Computed values

DFT-HSE06 run on Al₄AgCoRu₃ in Fmm2 finished: spin polarisation near the Fermi level = -7.33 %, max. atomic spin moment m_s = 2.348 μ_B
mBEEF run on RhNaF₆ in R-3 finished: spin polarisation near the Fermi level = -100 %, max. atomic spin moment m_s = 1.205 μ_B
DFT-PBEsol run on CeAuGe in P63mc, -0.8% biaxial strain in the (11-20) plane finished: spin polarisation near the Fermi level = 86.22 %, max. atomic spin moment m_s = 0.801 μ_B, ΔE vs. the undeformed cell = 1.520 meV atom⁻¹, average in-plane stress (σ_xx + σ_yy)/2 (tensile > 0) = -1.195 GPa; vs observed: unstrained CeAuGe (P63mc): ordered moment 1.1 μB (for Ce, neutron powder diffraction)
r²SCAN+rVV10 run on NiGeS3 in P-31m finished: spin polarisation near the Fermi level = 96.87 %, max. atomic spin moment m_s = 0.935 μ_B
DFT-PBEsol run on Al₃Ir₂Fe in P4/mmm finished: spin polarisation near the Fermi level = -22.65 %, G_H = 137.1 GPa, isotropic Young's modulus in the Voigt–Reuss–Hill (VRH) scheme = 343.6 GPa, single-crystal elastic constant C11 = 401.8 GPa, single-crystal elastic constant C12 = 145.3 GPa, single-crystal elastic constant C13 = 148.1 GPa
DFT-PBEsol run on RhPd3 in Pmmn finished: spin polarisation near the Fermi level = -9.01 %, max. atomic spin moment m_s = 0.962 μ_B
DFT-PBEsol run on CrCaO₂ in P4/mmm (remark: not the ground state; doubtful) finished: spin polarisation near the Fermi level = 49.53 %
DFT-r2SCAN run on In₃Co₃Pd₂ in P-62m, using the Pd₂Au₃In₃ cell parameters finished: spin polarisation near the Fermi level = -59.00 %, max. atomic spin moment m_s = 1.923 μ_B
MS2 run on La2RuScSe6 in Fm-3m, at 1 GPa (remark: doubtful) finished: spin polarisation near the Fermi level = -67.60 %, max. atomic spin moment m_s = 0.648 μ_B
DFT-PBEsol run on Heusler AlCo₂Nb, under an applied pressure of 2 GPa (remark: doubtful) finished: spin polarisation near the Fermi level = 36.43 %
DFT (LDA) run on Ga₂Co₂Se₅ in P-3m1, under an applied pressure of 1.5 GPa finished: spin polarisation near the Fermi level = -18.39 %, max. atomic spin moment m_s = 0.513 μ_B
revTPSS run on NiCoV₂Si₂ in P-4m2 (remark: doubtful) finished: spin polarisation near the Fermi level = 50.47 %